Relaxed structures from a DFT study of interstitial O in Si3N4 (P63/m)

They can include metastable forms and reference structures, such as a clean host or a free molecule. Learned potentials proposed many of the starting structures, and made any amorphous part.

A periodic cell (N48OSi36, charge +2), relaxed in r2SCAN with forces of up to 0.20 eV/Å left:
85
Lattice="3.8028 -6.5866 5.8122 -7.6055 0 5.8122 -3.8028 -6.5866 -5.8122" pbc="T T T"
N -2.797 -8.761 -2.185
N -2.393 -4.536 -2.211
Si -4.026 -4.003 -2.164
N -6.318 -6.442 -2.136
N -1.523 -6.69 -0.793
N -1.017 -11.091 -0.692
Si -3.622 -9.263 -0.746
N -5.206 -8.579 -0.729
N -9 -6.82 -0.745
Si -6.24 -5.471 -0.713
Si -1.592 -4.972 -0.749
N -4.82 -4.471 -0.716
N -1.394 -1.965 -0.746
N 0.035 -8.349 0.542
N -2.816 -8.723 0.702
Si -6.023 -8.111 0.728
Si -8.987 -7.74 0.721
Si -1.577 -7.547 0.66
N -6.207 -6.396 0.742
N -2.417 -4.58 0.728
Si -4.028 -3.94 0.727
N -3.827 -2.215 0.67
Si -2.227 -1.542 0.713
Si -0.233 -10.991 0.812
N -7.61 -8.78 0.766
O -0.245 -9.355 1.352
Si -2.52 -12.119 2.217
Si -5.412 -11.656 2.172
N -3.815 -10.984 2.167
Si -3.606 -9.274 2.167
N -5.194 -8.566 2.185
N -8.993 -6.801 2.184
N -1.446 -6.767 2.176
Si -6.222 -5.436 2.176
Si 1.398 -5.376 2.204
Si -9.155 -5.079 2.189
Si -1.583 -5.015 2.184
N -7.592 -4.386 2.171
N -4.819 -4.431 2.177
N 0.006 -4.369 2.178
Si -7.394 -2.678 2.169
Si 0.199 -2.649 2.166
N -1.396 -1.971 2.173
N -0.989 -11.347 2.282
N -6.222 -11.203 3.642
N -2.772 -8.798 3.605
N -0.038 -8.82 3.627
Si -5.996 -8.078 3.636
Si 1.583 -8.108 3.614
Si -9.028 -7.719 3.633
Si -1.42 -7.739 3.623
N -6.208 -6.363 3.645
N 1.367 -6.388 3.616
N -2.43 -4.608 3.63
Si -4.017 -3.923 3.621
N -6.609 -2.151 3.614
N -3.824 -2.221 3.584
Si -2.239 -1.551 3.634
Si -5.188 -1.164 3.611
Si -7.801 -10.516 3.685
N -7.616 -8.769 3.779
Si -5.361 -11.695 5.061
N -3.795 -10.989 5.086
Si -3.562 -9.288 5.068
N -5.117 -8.52 5.057
N -1.424 -6.794 5.068
Si 1.314 -5.465 5.087
Si -6.217 -5.36 5.063
Si -1.613 -5.067 5.083
N -4.817 -4.367 5.084
N -0.02 -4.389 5.085
N -7.601 -4.349 5.082
Si -7.398 -2.634 5.076
N -6.197 -11.31 6.524
N -2.791 -8.763 6.527
Si -5.81 -7.93 6.485
Si -1.398 -7.737 6.524
N 1.34 -6.416 6.532
N -6.089 -6.264 6.534
N -2.446 -4.626 6.537
N -6.601 -2.143 6.532
Si -4.016 -3.903 6.555
N -5.195 -8.539 7.957
N -1.406 -6.792 7.976
N -4.81 -4.365 8.037

A periodic cell (N48OSi36, charge -1, atomic moments summing to 0.8 μB), relaxed in r2SCAN with forces of up to 0.24 eV/Å left:
85
Lattice="3.8028 -6.5866 5.8122 -7.6055 0 5.8122 -3.8028 -6.5866 -5.8122" pbc="T T T"
N -2.813 -8.763 -2.178
N -6.196 -6.381 -2.174
N -2.442 -4.623 -2.17
N -1.034 -10.989 -0.725
Si -3.625 -9.272 -0.727
N -5.21 -8.569 -0.733
N -1.452 -6.803 -0.731
N -9.05 -6.745 -0.73
Si -6.237 -5.436 -0.727
Si -1.608 -5.083 -0.719
N -4.824 -4.432 -0.728
N -1.36 -1.978 -0.744
N -3.763 -2.254 0.645
Si -0.237 -10.496 0.737
N -7.625 -8.78 0.726
N -2.812 -8.785 0.729
N -0.017 -8.777 0.72
Si -6.032 -8.108 0.725
Si -1.414 -7.754 0.717
Si -9.005 -7.731 0.698
N -6.211 -6.384 0.725
N -2.432 -4.646 0.735
Si -4.009 -3.95 0.72
Si -2.196 -1.531 0.71
Si -2.488 -12.026 2.178
N -3.879 -11.009 2.197
N -1.06 -10.999 2.18
Si -3.639 -9.308 2.182
N -5.19 -8.533 2.175
N -9.052 -6.791 2.167
N -1.431 -6.8 2.165
Si -6.233 -5.437 2.181
Si 1.385 -5.426 2.19
Si -9.212 -5.065 2.187
Si -1.606 -5.073 2.195
N -7.619 -4.403 2.174
N -4.827 -4.421 2.173
N -0.011 -4.396 2.191
Si -7.394 -2.685 2.181
Si 0.189 -2.677 2.18
N -1.402 -1.983 2.181
Si -0.23 -10.512 3.627
N -2.798 -8.779 3.62
N -0.007 -8.794 3.606
N -7.637 -8.744 3.636
Si -6.027 -8.115 3.635
Si 1.592 -8.115 3.624
Si -1.396 -7.76 3.599
Si -9.024 -7.734 3.621
N -6.21 -6.381 3.635
N 1.399 -6.388 3.632
N -2.453 -4.607 3.641
Si -4.05 -3.87 3.638
N -6.555 -2.309 3.637
N -3.873 -2.163 3.643
Si -2.276 -1.525 3.631
Si -5.344 -1.048 3.557
N -6.162 -10.949 3.709
Si -7.815 -10.459 3.653
N -1.409 -6.811 5.04
Si -5.403 -11.593 5.11
N -3.793 -10.96 5.124
Si -3.593 -9.246 5.09
N -5.168 -8.517 5.097
Si -6.23 -5.441 5.091
Si 1.375 -5.435 5.083
Si -1.616 -5.081 5.098
N -7.625 -4.42 5.103
N -4.841 -4.414 5.094
N -0.018 -4.405 5.087
Si -7.391 -2.71 5.079
N -2.762 -8.754 6.543
Si -6.023 -8.102 6.544
Si -1.317 -7.795 6.458
N 1.431 -6.392 6.525
N -2.462 -4.653 6.543
Si -4.026 -3.917 6.545
N -6.603 -2.183 6.537
N -6.248 -11.173 6.568
N -6.205 -6.378 6.552
N -0.982 -6.839 7.847
N -5.184 -8.575 7.986
N -4.83 -4.388 8.014
Si -1.737 -5.193 8.055
O -2.829 -6.517 8.592
